Simulation summary

compound & symmetry & system & experiment & method & remark & result \\
\hline
Mo3ReS8 & Pmm2 & - & - & PBE+D3(BJ) & - & mean atomic volume 17 Å^3/atom \\
α-tin(II) oxide & - & -1.5% biaxial strain in the (001) plane & unstrained SnO (P4/nmm): volume 18.13 Å³/atom (296 K, diffraction) & DFT (LDA) & - & mean atomic volume 17 Å^3/atom \\
NiPd & R-3m, no. 166 & -0.75% biaxial strain in the (0001) plane & - & DFT-PBEsol & - & (0001) out-of-plane strain 0.570 % \\
Zn$_2$Hg$_2$PbS$_5$ & Imm2, no. 44 & - & - & DFT-r2SCAN & - & E$_{form}$ -0.5 eV atom⁻¹ \\
MoWSeTe$_3$ & P3m1, no. 156 & at 1 GPa & - & rev-vdW-DF2 & - & a 3.462 Å; unit-cell edge length c 13.60 Å; calculated density 8.722 g/cm^3; ⟨d$_{NN}$⟩ 2.670 Å; minimum first-shell coordination distance d$_{min}$ of Se 2.563 Å; first-shell Se bond distance (max.) 2.563 Å \\
dolomite-type MgCdC2O6 & R-3 & - & - & DFT-PBEsol & - & E$_{form}$ -1.8 eV atom⁻¹ \\
Ru$_2$B$_3$ & P6$_3$/mmc, no. 194 & +1% biaxial strain in the (10-10) plane & unstrained Ru2B3 (P63/mmc): volume 9.36 Å³/atom (diffraction) & PET-MAD-S 1.6 (machine-learned potential) & - & mean atomic volume 10 Å^3/atom \\
GaNi$_3$Nb$_2$ & P6$_3$/mmc, no. 194 & - & - & DFT-PBE & - & mean atomic volume 14 Å^3/atom \\
VTi$_2$ZrSi$_8$ & Pmm2, no. 25 & - & - & DFT-r2SCAN & - & density of electronic states g(E) within roughly 0.4 eV on either side of the Fermi level 0.367 states/eV per atom \\
delafossite ScCuO2 & R-3m & +1.5% shear strain between [11-20] and [1-100] & - & rigid-ion Morse (force field) & - & strain-induced change in total energy 0.702 meV/atom; stress in shear 1.179 GPa \\
NiLiP & Pnma, no. 62 & - & - & PET-OMat-S (machine-learned potential) & without LO-TO splitting & top zone-centre optical mode 409 1/cm \\
ScInO$_3$ & P3m1, no. 156 & - & - & WC & - & electron effective mass m* 0.35 m₀ \\
AuAgSn3 & C2 & +3.6% shear strain between [001] and [010] & - & WC & - & density of electronic states g(E) within roughly 0.2 eV on either side of the Fermi level 0.378 states/eV per atom; strain-induced change in total energy 1.355 meV/atom; stress in shear 0.503 GPa \\
MoZrTaSe6 & - & sheet & - & WC & - & density of electronic states g(E) within roughly 0.2 eV on either side of the Fermi level 0.520 states/eV per atom; maximum atom-resolved spin moment 0.755 Bohr magnetons \\
AlIn$_4$P$_5$ & R3m, no. 160 & - & - & SevenNet-l3i5 (machine-learned potential) & - & compression modulus 63 GPa \\
InScLa$_2$O$_6$ & P2$_1$/c, no. 14 & -1.2% biaxial strain in the (001) plane & - & HSEsol & - & calculated electronic band gap 6.0 eV \\
ZnSbBiS & P4/nmm, no. 129 & at 3 GPa & - & DFT-r2SCAN & - & calculated electronic band gap 0.0 eV \\
NbSSe & P6$_3$mc, no. 186 & at 1 GPa & - & DFT (LDA) & - & density of electronic states g(E) within roughly 0.2 eV on either side of the Fermi level 0.968 states/eV per atom \\
lead dibromide & - & atomically thin sheet & - & RPBE & - & mean in-plane stiffness (2D Young's modulus) 14.73 N/m \\
Ga$_3$InSe$_2$S$_2$ & P3m1, no. 156 & - & - & PBE+D4 & - & E$_{form}$ -0.6 eV atom⁻¹ \\
CuBS$_2$ & I-42d, no. 122 & -2.4% biaxial strain in the (001) plane & - & DFT-PBEsol & - & (001) out-of-plane strain 2.543 % \\
indium mononitride & - & - & band gap 0.7 eV (300 K, direct) & B3LYP & - & calculated electronic band gap 1.1 eV \\
WVSn2S8 & C2/m & -0.75% uniaxial strain along [010] & - & DFT-PBEsol & - & calculated electronic band gap 0.0 eV \\
YFe2 & P63/mmc & +2.25% biaxial strain in the (0001) plane, other dimensions held & unstrained YFe2 (MgCu2 type, Fd-3m): ordered moment 1.77 μB (for Fe) & DFT-PBE & - & density of electronic states g(E) within roughly 0.4 eV on either side of the Fermi level 1.035 states/eV per atom; degree of spin polarisation around E$_F$ -24.37 %; maximum atom-resolved spin moment 1.990 Bohr magnetons \\